At the PBE+D3(BJ) level, BeGeAs2(11-20) (space group R3m) (3.8 Å film) shows a theoretical direct band gap of 1.320 eV.
At the PBEsol level, ZrV2N3(10-10) (space group P-3m1) (7.8 Å film) shows a DOS near EF (about ±0.2 eV) of 0.557 states/eV per atom.
At the PBE level, vanadium-site Ta (next to 4 C and 2 N) in V2CN (space group P4/mmm) (1 in 16) shows a DOS near EF (about ±0.4 eV) of 0.681 states/eV per atom.
According to PBEsol, rock-salt AlAs (space group Fm-3m) has an average volume per atom of 18.1 Å^3/atom. Experiment gives AlAs (F-43m) a volume of 22.67 Å³/atom (diffraction).